Computed values

According to r²SCAN, Cs2HfCl6 (P6_3mc) has a formation enthalpy of -2.34 eV/atom.

According to vdW-DF-cx, KBi (P4/mmm) has a net magnetization of 0.00 μB per atom.

At the r²SCAN, for the best-conducting or the mean polarisation level, Y4NiCu3Si4 (Pm) (remark: above a zero of ε1 at 0.62 eV that is too damped to count) shows a ħω_p of the lowest plasmon (most conductive polarisation or polarisation average) of 15.42 eV.

At the HSE06+D3 level, Ag2HgTeI2 (Imm2) (no spin) shows an average volume per atom of 33.9 A^3/atom.

According to Boltzmann equation in PET-MAD, on a structure that the potential relaxed and DFT didn't, RbSbO3 (Fd-3m) (temperature: 300) has a relative coherence contribution to the lattice thermal conductivity at 300 K (BTE, machine-learned potential) of 20 %, a relative weight of the four-phonon channel in the scattering of phonons that carry heat, from MLIP-based Boltzmann transport at 300 K of 11 % and a phonon mean free path at 50% cumulative lattice thermal conductivity at 300 K (BTE, machine-learning potential) of 4.3 nm.

According to r²SCAN, quaternary Heusler MnCoNiSn has a largest atomic magnetic moment of 3.79 μB, a magnetic polarization J of 1.26 T, a modulus of the electron spin polarization P(E_F) of 40 % and an energy of the lowest non-ferromagnetic order relative to the ferromagnetic state of 103 meV per magnetic atom. In the lab, it shows a saturation moment per atom of 1.2 μB (5 K, magnetisation isotherm to 50 kOe).

According to r²SCAN+rVV10, cubic NbC has a net magnetization of 0.00 μB per atom.

According to HSE06, Na2Sr2U3O12 (R-3m) has a calculated E_g (direct) of 3.81 eV.

At the r²SCAN+rVV10 level, La2In2Br (P6_3/mmc) shows a formation enthalpy of -1.01 eV/atom.

According to r²SCAN, Tl3InBrCl3 (R3m) has a high-frequency dielectric constant of 5.60.

According to HSE06, LaBiO2Se (I4mm) has a calculated E_g (direct) of 2.30 eV.

According to r²SCAN, for the best-conducting or the mean polarisation, IrPtP (F-43m) has a ħω_p of the lowest plasmon (most conductive polarisation or polarisation average) of 13.85 eV.